First-principles data

* Ba<sub>2</sub>MnTeO<sub>6</sub> [#123]: PBEsol E<sub>f</sub> -2.07 eV per atom
* TlGeS<sub>3</sub> [#162]: vdW-DF3-opt2 E<sub>f</sub> -0.28 eV per atom
* W<sub>2</sub>Ta<sub>3</sub>Ni [#8]: MACE-MPA-0 (machine-learned potential) E<sub>f</sub> 0.17 eV per atom
* YSn<sub>3</sub> [#139]: SCAN (remark: doubtful: it includes the strain energy of another functional's geometry) E<sub>f</sub> -0.47 eV per atom; vs experimental value: YSn3 (Pm-3m): formation enthalpy -0.5421 eV/atom (calorimetry)